DFT results

## PdW (P4/mmm, tetragonal)
PBE results
B_0: 256 GPa

## Li2SiO3 (Cmc21, orthorhombic)
PBEsol results
V/N: 10 Å3/atom
experimental value: volume 9.84 Å³/atom (diffraction)

## GaCr3O (Pm-3m, cubic), P = 5 GPa
SevenNet-l3i5 (machine-learned potential) results
lowest optical phonon frequency at Γ (imaginary shown as negative): -329.1 cm-1

## MgNiO2 (R-3m)
PBEsol results
lowest optical phonon frequency at Γ (imaginary shown as negative): 235.1 cm-1

## ZrVMoSi6 (P2), -0.8% biaxial strain in the (001) plane
PBEsol results
first-shell Mo bond distance (max.): 2.749 Å
out-of-plane strain ε_⊥ for the (001) orientation: 0.407 %

## 2H-WSe2 (P63/mmc, hexagonal), -0.8% uniaxial deformation along [1-100]
MACE-MPA-0+D3(BJ) (machine-learned potential) results
V/N: 20 Å3/atom
experimental value: unstrained WSe2 (P63/mmc): volume 20.26 Å³/atom (diffraction)

## ST12 C
non-SCC DFTB (tight binding) results
B_0: 384 GPa
experimental value: C (diamond, Fd-3m): bulk modulus 443 GPa

## BeAl (P-6m2), at 6 GPa
r2SCAN results
density of states within about 0.2 eV of the Fermi energy: 0.364 states/eV per atom
Fermi-surface average of v_F: 12.36 10⁵ m/s